crystal; space group; case; theory; remark; result; lab value
B4Co3LaO12; R32, rhombohedral; -; DFT-HSE06; -; theoretical smallest direct gap 3.878 eV; -
magnesium cadmium lead oxide (MgCdPb2O4); I4mm, tetragonal; (001)-plane biaxial strain: +1.6%, cell clamped out of plane; r2SCAN+rVV10; -; "hole mass (harmonic mean over directions) 1.021 m_e; energy relative to the unstrained cell 4.639 meV/atom; mean in-plane stress, positive in tension 2.562 GPa"; -
calcium ruthenium niobium oxide (Ca2RuNbO6); P4/mmm, tetragonal; -; MACE-MPA-0 (machine-learned potential); without LO-TO splitting; highest zone-center phonon 687 cm-1; -
scandium indium aluminum nitride (Sc2In3Al3N8); Cmm2, orthorhombic; -; PET-OMAD-S (machine-learned potential); -; lowest optical phonon at the zone centre (negative if imaginary) 95.79 cm⁻¹; -
Ta3Nb3Zn4; Amm2; -; DFT-r2SCAN; doubtful; "density 10.96 g/cm³; mean distance to the nearest neighbour 2.537 Å; lattice constant b 9.750 Å"; -
Pd-Cd compound Pd3Cd7; Im-3m, cubic; -; DFT-r2SCAN; -; formation energy -0.2 eV/atom; -
C2Sr-II; -; -; PET-OMAD-S+D3(BJ) (machine-learned potential); -; lowest optical phonon at the zone centre (negative if imaginary) 68.77 cm⁻¹; -
Mn-Ni-Cu compound MnNi2Cu; Cmmm, orthorhombic; ε_[100] = -0.5%, uniaxial; DFT (LDA); -; volume 11 Å³/atom; -
CNNb2; P4/mmm, tetragonal; -; SevenNet-0 (machine-learned potential); -; "elastic constant C44 74.92 GPa; Poisson's ratio (Hill average) 0.333; longitudinal speed of sound in a polycrystal 7.707 km/s; transverse speed of sound in a polycrystal 3.860 km/s; elastic Debye temperature 576.4 K"; -
CdAl; Fd-3m; -; DFT (LDA); doubtful; density of states within about 0.2 eV of the Fermi level 0.343 states/eV per atom; -
titanium niobium vanadium sulfide (Ti2NbVS8); Pmmm, orthorhombic; applied [010]–[100] shear of +4.5%; AM05; doubtful; "energy relative to the unstrained cell 6.296 meV/atom; shear stress 2.360 GPa"; -
BiIO; -; nanosheet, uniaxial ε = +2% along the shortest lattice translation; RPBE; -; ionization potential 6.1 eV; -
Ge3PbSSeTe2; Pm, monoclinic; -; PET-OMat-S (machine-learned potential); -; bulk modulus 31 GPa; -
strontium titanium molybdenum oxide (Sr3TiMoO7); I4mm, tetragonal; (100)-plane biaxial strain: +3%, cell clamped out of plane; DFT-PBEsol; -; density of states within about 0.4 eV of the Fermi level 0.245 states/eV per atom; -
La-Hg compound LaHg2; P6/mmm, hexagonal; -; DFT-PBEsol; -; volume 25 Å³/atom; volume 25.83 Å³/atom (diffraction)
SnCd2Se2Te; P3m1; at 1.5 GPa; DFT (LDA); -; theoretical band gap 0.0 eV; -
bismuth titanium aluminum oxide (Bi2TiAlO6); P4/mmm, tetragonal; -; MACE-MPA-0 (machine-learned potential); without LO-TO splitting; highest zone-center phonon 615 cm-1; -
CoRu3Si8; Pm-3m; -; DFT-r2SCAN; -; formation energy -0.3 eV/atom; -
HfI2Te2; -; nanosheet; DFT-PBEsol; -; electron affinity 4.2 eV; -
strontium hafnium bromide (SrHfBr2); P-3m1, trigonal; at the lattice parameters of SrHfI2; DFT-PBEsol; -; "density of states within about 0.2 eV of the Fermi level 0.662 states/eV per atom; mean Fermi velocity 3.180 10⁵ m/s"; -
CGe8Si; Imm2, orthorhombic; -; DFT (LDA); doubtful: it includes the strain energy of another functional's geometry; formation energy 0.3 eV/atom; -
lithium calcium aluminum antimonide (LiCaAlSb2); Pmmm, orthorhombic; -; DFT-PBE; -; "density 3.141 g/cm³; mean distance to the nearest neighbour 2.900 Å; lattice constant a 4.346 Å; lattice constant b 5.343 Å; lattice constant c 7.228 Å; mean distance from the Sb site to its 4 nearest neighbours 2.826 Å"; -
indium gallium nitride (InGa5N6); P31m, trigonal; biaxially strained by -1% in the (10-10) plane; PET-MAD-S 1.6+D3(BJ) (machine-learned potential); -; "energy relative to the unstrained cell 2.550 meV/atom; mean in-plane stress, positive in tension -3.524 GPa"; -
Ti-Ta-Nb-Co compound Ti2Ta2NbCo5; P4/mmm, tetragonal; biaxially strained by -3% in the (110) plane; DFT-PBE; -; "density of states within about 0.2 eV of the Fermi level 1.250 states/eV per atom; mean in-plane stress, positive in tension -6.658 GPa"; -
FeCo2O4; Imma; -; PBE+U; -; largest spin moment on one atom 4.270 μB; -
wurtzite TeZn; -; -; DFT-PBEsol; -; volume 28 Å³/atom; volume 27.59 Å³/atom (diffraction)
cerium boride (CeB6); Pm-3m, cubic; -; DFT-r2SCAN; without LO-TO splitting; highest zone-center phonon 1298 cm-1; highest zone-centre phonon 1271 cm⁻¹ (single crystal, 300 K, Raman scattering)
C54 Ge2Ti; -; biaxially strained by -1.5% in the (001) plane; DFT-PBEsol; -; volume 15 Å³/atom; unstrained Ge2Ti (Fddd): volume 15.97 Å³/atom (diffraction)
titanium platinum silicide (TiPtSi); Pnma, orthorhombic; biaxially strained by +1.6% in the (001) plane; DFT-PBE; without LO-TO splitting; highest zone-center phonon 425 cm-1; -
TaW2; I4/mmm; on the lattice of TaNi2; DFT-PBE; -; "resistivity times mean free path, ρλ (in the basal plane) 6.323 10⁻¹⁶ Ω m²; resistivity times mean free path, ρλ (along c) 5.964 10⁻¹⁶ Ω m²"; -
C4Si3Sn; P-43m, cubic; -; PET-OMat-S (machine-learned potential); -; "shear modulus (Hill average) 149.2 GPa; Young's modulus (Hill average) 350.6 GPa; elastic constant C11 323.1 GPa; elastic constant C12 107.9 GPa; elastic constant C44 185.8 GPa; Poisson's ratio (Hill average) 0.175"; -
Zn2SSe; P-4m2; -; PBE+D3(BJ); -; theoretical smallest direct gap 1.560 eV; -